Crystal & Space group & Case & Functional & Remark & Result & observed \\
\hline
Mg$_{2}$Al$_{2}$S$_{2}$Se$_{3}$ & P$\bar{3}$m1 & atomically thin sheet, 2 layers & rVV10 & - & energy of cleavage 0.3 J m⁻² & - \\
W$_{2}$Mo$_{3}$S$_{6}$Se$_{4}$ & Cm & atomically thin sheet, 2 layers & rVV10 & - & hole effective mass (harmonic mean over directions) 1.115 m_0 & - \\
CaZn2Al2 & P4/nmm & (110) surface, 8.3 Å film & HSE06 & - & calculated band gap 0.0 eV & - \\
YAgSe$_{2}$ & P2$_{1}$2$_{1}$2$_{1}$ & - & PBEsol & - & V/N 24 Å3/atom & - \\
Nb$_{4}$N$_{5}$ & I4/m & - & r2SCAN & - & V/N 11 Å3/atom & volume = 11.28 Å³/atom (diffraction) \\
LiZrPdAl & F-43m & - & HSE06 & - & calculated width of the largest electronic gap close to E$_{F}$ 1.086 eV; calculated E$_{gap}$ (HOMO-LUMO) 1.086 eV & - \\
ordered Hf$_{0.75}$Zr$_{0.25}$Ru & Pmmm & neutral hydrogen in an interstitial position (H$_\text{i}$), 32-atom cell & r2SCAN & - & greatest distance moved by any host atom 0.106 Å & - \\
ZnGePAs & Cc & - & OFR2 & - & average electron effective mass 0.07 m_0 & - \\
Co$_{2}$Ni$_{3}$Cu$_{2}$ & I4mm & - & PBEsol & - & a 2.460 Å; c 24.63 Å; ρ$_{calc}$ 9.383 g/cm3; mean nearest-neighbour distance 2.437 Å; shortest interatomic distance d$_{min}$ 2.423 Å & - \\
ordered Zn$_{0.25}$Mg$_{0.75}$S & Fmm2 & - & r2SCAN & - & V/N 22 Å3/atom & - \\
(001)-oriented RbMnO$_{4}$ surface & Pnma & 11.4 Å film & PBEsol & - & E$_{surf}$ 0.1 J m⁻² & - \\
(100)-oriented Na$_{4}$InBr$_{5}$ surface & I4/m & 4.8 Å film & HSE06 & - & E$_{vac}$ − E$_{VBM}$ 5.0 eV & - \\
MgZrRh & P4/nmm & In substituting for Mg, 1 in 18 & r2SCAN & - & substitution energy -0.2 eV & - \\
(110)-oriented Nb$_{2}$WMo$_{6}$ surface & C2/m & 8.4 Å film & r2SCAN & - & mean nearest-neighbour distance 2.595 Å; geometric slab thickness excluding atomic radii 7.538 Å; shortest interatomic distance d$_{min}$ 2.466 Å & - \\
PbHfO3 & R-3 & (11-20) surface, 8.5 Å film & HSE12s & - & calculated band gap 4.5 eV & bulk PbHfO3 (perovskite, Pbam): band gap = 3.4 eV (optical measurement) \\
Sn3Ge3Si8 & P1 & neutral Sn interstitial, 42-atom cell & PBEsol & - & greatest distance moved by any host atom 2.555 Å & - \\
Ba$_{5}$Sr$_{3}$Ca$_{2}$Zn$_{2}$ & Imm2 & - & PBEsol & - & longitudinal sound velocity v$_{l}$ (polycrystalline) 2.711 km/s; transverse acoustic velocity v$_{T}$ in polycrystalline form 1.595 km/s; Debye temperature from elastic constants 148.6 K & - \\
ordered WGe$_{0.25}$Si$_{1.75}$ & P4mm & substitutional arsenic on the silicon site (As$_\text{Si}$) (site 4 of 5), 1 in 28 & r2SCAN & - & a 4.571 Å; c 7.858 Å; average distance from the dopant site to its 10 nearest neighbors 2.672 Å; ΔV/V (per-atom volumes) 0.476 % & - \\
Bi$_{6}$Sb$_{3}$AsSe$_{4}$ & P1 & - & PET-MAD-S 1.6 (machine-learned potential) & - & isotropic shear modulus μ (Hill approximation) 15.77 GPa; modulus of elasticity (Hill average) 40.69 GPa; largest normal-mode wavenumber at the simulation cell's Brillouin-zone center 171.3 cm-1; ΔE$_{mix}$ vs. C2/m Bi$_{3}$Sb$_{2}$Se$_{2}$ and C2/m Bi$_{3}$As$_{2}$Se$_{2}$ 4.833 meV atom⁻¹; Poisson's ratio (Hill) 0.290; longitudinal sound velocity v$_{l}$ (polycrystalline) 2.668 km/s & - \\
TiMnO4 & P21/c & neutral Ti vacancy, 36-atom cell & PBEsol+DMFT & - & largest lasting magnetic moment of any d shell in the paramagnetic regime 2.900 Bohr magnetons; largest instantaneous d-shell moment m$_{inst}$ 3.122 Bohr magnetons & - \\
Co$_{3}$Ni$_{3}$In$_{2}$ & Amm2 & neutral vacancy on the indium sublattice (V$_\text{In}$) (site 1 of 2), 32-atom cell & optPBE-vdW & - & density of states N(E) averaged over approximately E$_{F}$ ± 0.4 eV 1.340 states/eV per atom; spin polarization near the Fermi level -62.93 %; net μ$_{spin}$ per cell 20.36 Bohr magnetons; largest single-site spin moment (m$_{max}$) 1.578 Bohr magnetons & - \\
WIr5Al4 & P4/mmm & (110) surface, 8.2 Å film & r2SCAN+D3(BJ)-ATM & doubtful & density of states N(E) averaged over approximately E$_{F}$ ± 0.2 eV 0.530 states/eV per atom & - \\
Sr$_{3}$Pt & P312 & substitutional silver on the platinum site (Ag$_\text{Pt}$), 1 in 6 & optB88-vdW & - & density of states N(E) averaged over approximately E$_{F}$ ± 0.4 eV 0.512 states/eV per atom & - \\
(110)-oriented W$_{3}$Mo$_{4}$ surface & C2/m & 12.9 Å film & EAM (force field) & - & E$_{surf}$ 2.5 J m⁻² & - \\